When MgZn2O3(11-20) surface (space group #156) (8.2-Å-thick slab) is calculated with PBE+D3(BJ), the VBM depth below vacuum is 5.62 eV. When ordered Sn0.25Ge0.75(100) surface (space group #31) (H-passivated thin film, t = 8.4 Å) is calculated with PBE, the VBM depth below vacuum is 4.74 eV. When rock salt TlBr(001) surface (space group #225) (10.2-Å-thick slab) is calculated with optB88-vdW, the VBM depth below vacuum is 5.65 eV. We ran PBE+D3 on AgP2(001) surface (space group #14) (14.5-Å-thick slab) and found that its VBM depth below vacuum is 5.29 eV. We ran r2SCAN on substitutional tellurium on the iodine site in a sheet of NbS2I2 (8.33% Te-doped) and found that its VBM depth below vacuum is 5.71 eV. When zinc blende Si0.5Ge0.5(110) surface (H-passivated thin film, t = 9.9 Å) is calculated with LDA, the VBM depth below vacuum is 4.65 eV. When Sn2SiGe3(11-20) surface (space group #156) (H-passivated thin film, t = 8.4 Å) is calculated with PBEsol, the VBM depth below vacuum is 4.51 eV. When a two-dimensional structure of 2H-WTe2 (space group #194) (1 layer thick) is calculated with HSE06@PBE, the VBM depth below vacuum is 4.82 eV. When ordered Mg0.5Zn0.5O(11-20) surface (space group #160) (8.0-Å-thick slab) is calculated with r2SCAN, the VBM depth below vacuum is 5.57 eV. When Li2PdO2(010) surface (space group #71) (7.6-Å-thick slab) is calculated with HSE06@PBE, the VBM depth below vacuum is 5.33 eV. In experiments on TiO2 (P42/mnm), the ionisation energy is 7.36 eV (single crystal, (001) face, photoelectron spectroscopy). We ran PBEsol on the (001) face of TiO2(B) (space group #12) (12.5-Å-thick slab) and found that its VBM depth below vacuum is 6.96 eV. Experiment gives SiO2 (amorphous) an ionisation energy of 9.4 eV. When the (001) face of stishovite (SiO2) (space group #136) (8.1-Å-thick slab) is calculated with PBE, the VBM depth below vacuum is 6.82 eV.